First-principles data

Crystal, Space group, Case, Theory, Remark, Result, experimental value
monoclinic BaN, C2/m, -, r2SCAN+D3, -, mass density 5.22 g cm⁻³; energy relative to competing phases 0 meV/atom, -
cubic In2PbS4, Fd-3m, -, hybrid DFT (HSE06), -, calculated min. direct gap 2.41 eV, -
LaBO3, Pnma, -, r2SCAN+rVV10, -, average volume per atom 12.2 Å³/atom, volume = 12.52 Å³/atom (diffraction)
antiferrodistortive strontium titanium oxide, -, -, DFT (r2SCAN), -, net magnetic moment μ 0.00 μ_B/atom, -
tetragonal IrRh, P4/mmm, -, time-dependent r2SCAN, -, main EELS peak energy (TDDFT) 33.9 eV, -
monoclinic YB3O6 (yttrium metaborate), C2/c, -, r2SCAN+rVV10, without LO-TO splitting, highest optical phonon frequency at Γ 1457 cm^-1, -
Sr2PdO3, Immm, -, r2SCAN with independent particles and r2SCAN's gap, -, ion-clamped dielectric constant within the independent-particle approximation (IPA) 5.37; variation of the optical absorption onset with polarisation 0.20 eV, -
MoSi2-type Ti2Pd, I4/mmm, -, DFT (r2SCAN), -, formation energy -0.45 eV atom⁻¹, -
orthorhombic NiMg2Y, Cmcm, -, DFT (r2SCAN), -, "average interband ε2 from 800 to 2500 nm 40.2; volume-normalized absorption cross-section of a small spherical particle in water, averaged over λ = 700–1350 nm 5.5 μm² per μm³; volume-normalized absorption cross-section of a small spherical particle in water, averaged over λ = 400–700 nm 18.5 μm² per μm³", -
AgCdScI6, P312, -, hybrid DFT (HSE06), -, calculated min. direct gap 2.07 eV, -
trigonal PtLi2N2, P-3m1, -, r2SCAN+rVV10, -, wavenumber of the lowest optical phonon at the Γ point 351 cm^-1; maximum zone-center phonon frequency with LO-TO splitting 676 cm^-1, -
La6PbBi, Fm-3m, -, DFT (r2SCAN), -, mass density 7.94 g cm⁻³; atomisation energy per atom 4.14 eV atom⁻¹; density of states at the Fermi level 1.31 per eV per atom, -
ThRhP, I41md, element: Rh, DFT (r2SCAN), -, mean Rh 3d5/2 core-level shift due to screening 0.41 eV, -
rhombohedral CuCrS2 (copper chromium disulfide), R3m, -, DFT (r2SCAN), -, "DOS effective mass of electrons mde 8.80 m_0; smallest principal value of the conduction-band effective mass tensor 1.65 m_0; heaviest principal electron mass 44.42 m_0; energy of the next band above the CBM at the same k-point, relative to the CBM 0.69 eV; hole density-of-states effective mass 1.78 m_0; smallest principal effective mass of holes 0.91 m_0", -
cubic GaAsCl8, F-43m, -, the Bethe-Salpeter equation (on r2SCAN's bands), -, Bethe-Salpeter binding energy Eb of the first singlet exciton 0.863 eV; ΔEST 30.8 meV, -
BaSn(PO4)2, C2/m, -, r2SCAN+rVV10, without LO-TO splitting, highest optical phonon frequency at Γ 1187 cm^-1, -
CsSnBr2Cl, Pmc21, -, r2SCAN+rVV10, -, "DOS effective mass of electrons mde 0.46 m_0; smallest principal value of the conduction-band effective mass tensor 0.08 m_0; heaviest principal electron mass 1.19 m_0; energy of the next band above the CBM at the same k-point, relative to the CBM 0.38 eV; hole density-of-states effective mass 0.15 m_0; smallest principal effective mass of holes 0.10 m_0", -
kesterite ZnCu2SiTe4, -, "temperature: 600, doping: 20", DFT (r2SCAN), -, "transport effective mass of electrons for n = 10²⁰ cm⁻³ at 600 K 0.40 m_0; complexity factor (n-type, 10²⁰ carriers/cm³, 600 K) 1.8; peak thermoelectric power factor (PF) for electrons along the most favorable axis at 600 K with a constant relaxation time of 10 fs 24.3 μW/(cm K²); conductivity effective mass at a hole concentration of 10²⁰ cm⁻³ and 600 K 0.51 m_0; Nv*K* for holes (p = 10²⁰ cm⁻³, T = 600 K) 1.9; p-type PF_max (best axis, 600 K, τ = 10 fs) 18.2 μW/(cm K²)", -
hexagonal Pt2KTe2, P6_3/mmc, -, DFT (PBEsol), -, ρ(300 K) 29.0 μΩ cm, -
KBaBi, P-62m, -, hybrid DFT (HSE06), -, calculated energy band gap 0.53 eV, -
rhombohedral SnP3 (tin triphosphide), R-3m, -, DFT (r2SCAN), -, hyperbolic bandwidth 0.29 eV; C* value in CIELAB colour space 5; CIELAB L* 70; a* (redness/greenness) 1; b* component in CIE L*a*b* color space -5; smallest eigenvalue of the plasma frequency tensor 3.21 eV, -
tetragonal Cd2S2O4, I-42d, -, hybrid DFT (HSE06), -, calculated energy band gap 4.13 eV, -
BaAg2S2, R-3m, -, "r2SCAN+rVV10 with independent particles and r2SCAN+rVV10's gap, where absorption reaches 1 per μm", "by direct transitions alone, 0.19 eV above the indirect gap", photon energy at which the absorption coefficient reaches 1 μm⁻¹ 1.32 eV, -
orthorhombic In2PdLa, Cmcm, -, DFT (r2SCAN), -, mass density 8.26 g cm⁻³; energy relative to competing phases 4 meV/atom; atomisation energy per atom 3.98 eV atom⁻¹; density of states at the Fermi level 0.77 per eV per atom, -
orthorhombic ordered Cs0.5K0.5PdSe2, C222_1, temperature: 300, Boltzmann equation in r2SCAN+rVV10, -, mean fractional phonon linewidth ⟨Γ/ω⟩ at room temperature from vdW-corrected r²SCAN 9.2 %, -
anti-La2O3-type trimagnesium dinitride, -, -, DFT (r2SCAN), -, mass density 2.91 g cm⁻³, Mg3N2 (Ia-3): density = 2.71 g/cm³ (specific gravity)
Sb2As2Se5I2, C2, -, r2SCAN+rVV10, -, mass density 5.10 g cm⁻³; energy relative to competing phases 52 meV/atom; atomisation energy per atom 2.77 eV atom⁻¹, -
rhombohedral ordered Ba2SbI0.5Cl0.5, R-3m, -, r2SCAN+rVV10, -, net magnetic moment μ 0.00 μ_B/atom, -
monoclinic ordered BiI0.5Br0.5, C2/m, -, hybrid DFT (HSE06), -, calculated min. direct gap 0.97 eV, "BiI0.5Br0.5 (alloy, C2/m): band gap = 0.1 eV (77 K, laser ARPES on cleaved)"
orthorhombic CdK2O2, Pbcn, -, "r2SCAN with independent particles and HSE06's gap, at long wavelengths", -, zero-frequency birefringence at the independent-particle level 0.121; n(0) (IPA) 1.81, -
alpha-tin(II) sulfide, Pnma, -, hybrid DFT (HSE06), -, calculated energy band gap 1.18 eV, "band gap = 1.07 eV (orthorhombic, ceramic)"
tetragonal ZnYAsO, P4/nmm, -, r2SCAN+rVV10, -, static dielectric constant 23.3, -